Simulation summary

compound, space group, case, theory, remark, electron affinity χ [eV], experiment
HfZrO4, #59, "(010) surface, d_slab = 3.6 Å", PBE0@PBE, -, 1.4, -
Mg2SnBr6, -, sheet, DFT (PBEsol), -, 3.6, -
InCu3O2, #166, "(0001) surface, d_slab = 6.5 Å", DFT (PBEsol), -, 3.9, -
ε-InSe, P-6m2, "sheet, 3 layers", PBEsol+D3(BJ), -, 4.8, "InSe (layered, R3m): electron affinity = 4.45 eV (few layers)"
BiSbI6, R3, "sheet, 2 layers", PBE+D3, -, 3.9, -
CaH2, #225, "(110) surface, d_slab = 5.7 Å", HSE06 hybrid DFT, -, 1.2, -
Sb2S3, #166, "sheet, 2-layer slab", PBE+D3(BJ), -, 5.1, -
TiO2, #152, "(10-11) surface, d_slab = 7.8 Å", r2SCAN meta-GGA, -, 4.4, "TiO2 (rutile, P42/mnm): electron affinity = 4 eV"
MgCd2Te3, #156, "(11-20) surface, d_slab = 9.3 Å", RPBE, -, 3.6, -
alpha-MoTe2, -, "sheet, 2-layer slab", r2SCAN+rVV10, -, 3.9, "MoTe2 (P63/mmc): electron affinity = 4.14 eV (film, 5.6 nm, UPS valence edge combined with the Tauc gap)"
wurtzite CdTe, -, "(10-10) surface, d_slab = 12.1 Å", DFT (PBE), -, 4.1, "CdTe (zinc blende, F-43m): electron affinity = 4.3 eV"
TiAsCl, -, sheet, DFT-LDA, doubtful, 4.6, -
Bi2O2S, #139, "(100) surface, d_slab = 3.8 Å", HSE03, -, 3.1, -
CaMgH4, #11, "(100) surface, d_slab = 5.8 Å", PBE+D4, -, 2.9, -
In3AlGa2P3As3, #157, "(10-10) surface, d_slab = 6.2 Å", DFT (PBEsol), -, 4.5, -
Bi4Sb2Te9, #12, "sheet, 2-layer slab", PBE+D3(BJ), -, 4.4, -
SnGeN2, Ima2, "(010) surface, 11.5 Å film", HSE06+D3(BJ), -, 3.6, -
InSbTe3, R3m, "sheet, 1 layer", DFT-LDA, doubtful, 4.6, -
In2AlSb2As, #156, "(11-20) surface, d_slab = 4.4 Å", HSEsol, -, 3.5, -
chalcopyrite CuAlTe2, -, "(110) surface, d_slab = 8.5 Å", PBE+D4, -, 4.1, -
Mg2SnO4, Pbam, "(010) surface, 9.8 Å film", DFT (PBEsol), -, 3.7, -
LaYO3, R32, "(10-10) surface, 3.5 Å film", r2SCAN+D3(BJ)-ATM, -, 1.4, -
ZrTiO4, #7, "(010) surface, d_slab = 14.9 Å", DFT (PBE), -, 4.3, -
Mg2SnS3, P-3m1, "(10-10) surface, 9.8 Å film", r2SCAN+D3(BJ), -, 3.0, -
BiSb3Se4Te2, #6, "sheet, 1-layer", r2SCAN meta-GGA, -, 4.6, -
GaAlPSb, P3m1, "(11-20) surface, 8.2 Å film", r2SCAN meta-GGA, -, 3.8, -
Zn4S3Se, Cm, "(010) surface, 5.8 Å film", DFT-LDA, -, 3.6, -
GeSi2N4, #11, "(010) surface, d_slab = 7.4 Å", DFT (PBEsol), -, 4.9, -
ScInN2, P3m1, "(11-20) surface, 3.5 Å film", HSEsol, -, 2.7, -
BiSbTe3, -, sheet, LDA+SOC, -, 5.1, -
Cs2O, R-3m, "(11-20) surface, 10.7 Å film", DFT-LDA, -, 1.9, Cs2O (R-3m): electron affinity = 0.6 eV (approximate)
CdMnCl4, #10, "sheet, 2-layer slab", r2SCAN+rVV10, -, 3.9, -